DFT results

formula; space group; case; functional; remark; result; experiment
InGa3AsSb3; R3m; -1.5% biaxial strain in the (0001) plane; r2SCAN; -; "density of states within about 0.2 eV of the Fermi energy 0.040 states/eV per atom; elastic strain energy 4.792 meV per atom; half-trace of the in-plane stress tensor (compression negative) -1.824 GPa"; -
stannite-type Cu2CdSnTe4; -; +2.25% uniaxial deformation along [100]; LDA; without LO-TO splitting; highest phonon wavenumber at q = 0 (without LO–TO splitting) 187 cm⁻¹; unstrained Cu2CdSnTe4 (I-42m): highest zone-centre phonon = 196 cm⁻¹ (powder, Raman)
Ca2SeF2; I4/mmm; -; LDA; -; K_0 73 GPa; -
Ca2MgCd3Sb4; Cm; -; PBEsol; -; "longitudinal wave velocity of the polycrystalline aggregate 3.687 km/s; shear sound speed (polycrystalline) 2.038 km/s; Debye temperature derived from elastic moduli 223.1 K"; -
K2Ca2I5Br; Amm2; -; PBEsol; -; "harmonic average of the effective mass of holes over crystal directions 0.905 m_e; isotropic shear modulus μ (Hill approximation) 8.36 GPa; Young's modulus E in the Hill approximation 21.58 GPa; maximum zone-centre vibrational frequency of the computational cell 198.6 cm⁻¹; energy relative to the composition-weighted average of KCaBr3 and KCaI3 in their Cmcm forms -2.590 meV per atom; isotropic Poisson ratio (VRH) 0.290"; -
Al2CS; P-4m2; -; PBEsol; -; theoretical minimum direct energy gap 1.306 eV; -
Ba2CrVSO5; I4mm; -; SevenNet-0 (machine-learned potential); "not the ground state; without LO-TO splitting"; highest phonon wavenumber at q = 0 (without LO–TO splitting) 590 cm⁻¹; -
α-MgCl2; -; -; DSH; -; theoretical minimum direct energy gap 9.015 eV; band gap = 9.2 eV
BaAu2SiTe3Se; P1; +1.6% uniaxial deformation along [100]; HSE06; -; "theoretical minimum direct energy gap 1.463 eV; elastic strain energy 0.542 meV per atom; uniaxial stress (+ tensile, − compressive) 0.327 GPa"; -
Ti2TaNbN4; I4/mmm; -; mBEEF; -; density of states within about 0.2 eV of the Fermi energy 0.429 states/eV per atom; -
InGa7Se6S2; P3m1; +2% uniaxial strain along [11-20], other dimensions held; rVV10; -; lowest optical phonon frequency at Γ (imaginary shown as negative) 11.87 cm⁻¹; -
KH4WNS4; I-4; -; LDA; -; E_form -0.69 eV atom⁻¹; -
Li2ReBr5Cl; P1; -; rVV10; not the ground state; cell volume per atom 24.9 A^3/atom; -
CoPdNi4; F-43m; -; PBEsol; -; "density ρ 9.673 g/cc; average nearest-neighbor distance ⟨d_NN⟩ 2.428 Å; lattice constant a 6.501 Å; average of the 16 shortest interatomic distances from the Co site 2.725 Å"; -
TeBr3; Cm; -; r2SCAN+D3(BJ); -; cell volume per atom 34.4 A^3/atom; -
SrCaMgTeO6; Cm; -; HSE06; -; theoretical minimum direct energy gap 4.985 eV; -
orthorhombic OsB2; -; -; PET-OMat-S (machine-learned potential); -; cell volume per atom 9.3 A^3/atom; volume = 9.14 Å³/atom (diffraction)
La2GaAl2Ge; P-6m2; -; r2SCAN; without LO-TO splitting; highest phonon wavenumber at q = 0 (without LO–TO splitting) 347 cm⁻¹; -
Ca2GeTe2F2; P-4m2; -; HSE06; -; lowest optical phonon frequency at Γ (imaginary shown as negative) 27.17 cm⁻¹; -
ScIr2Ga; Fm-3m; under biaxial strain of +2% in the (110) plane, other dimensions fixed; HSE06; without LO-TO splitting; highest phonon wavenumber at q = 0 (without LO–TO splitting) 287 cm⁻¹; -
Sc4Te7Se; P1; -; r2SCAN; -; "density ρ 5.259 g/cc; average nearest-neighbor distance ⟨d_NN⟩ 2.798 Å; lattice constant a 7.133 Å; cell parameter along the b axis 7.140 Å; lattice parameter c 7.940 Å; average distance between each Se atom and its closest neighbour 2.585 Å"; -
Ba2SrCu3O6; C2/m; +1.6% biaxial strain in the (100) plane; PBEsol; -; "elastic strain energy 5.168 meV per atom; half-trace of the in-plane stress tensor (compression negative) 3.572 GPa"; -
BiGaO3; Cm; -; SevenNet-0+D3(BJ) (machine-learned potential); without LO-TO splitting; highest phonon wavenumber at q = 0 (without LO–TO splitting) 624 cm⁻¹; -
ordered Ba0.5Sr0.5O2; Pmmn; 2:2 superlattice; PBEsol; -; E_form -1.94 eV atom⁻¹; -
CuAu2BiIn; P3m1; -; SevenNet-0 (machine-learned potential); -; cell volume per atom 21.8 A^3/atom; -
AlSiS; C2/m; -; LDA; -; cell volume per atom 20.6 A^3/atom; -
Mg6Ga3Si2Ge; C2; -; LDA; -; density of states within about 0.4 eV of the Fermi energy 0.221 states/eV per atom; -
Sr2RuGa; R3m; -; HSEsol; -; "density of states within about 0.2 eV of the Fermi energy 0.599 states/eV per atom; Fermi velocity averaged over the Fermi surface 4.979 10⁵ m/s"; -
Zn4Cu4As3P; I4mm; -; HSE06; -; density of states within about 0.4 eV of the Fermi energy 0.187 states/eV per atom; -
La2Ru2GeSi; P4mm; P = 4 GPa; CHGNet 0.3.0 (machine-learned potential); -; lowest optical phonon frequency at Γ (imaginary shown as negative) 51.11 cm⁻¹; -
TaMo; Imma; -; PBEsol; -; theoretical energy band gap 0.00 eV; -
CsK4CuO2S; P4/mmm; -; HISS+SOC; -; cell volume per atom 28.1 A^3/atom; -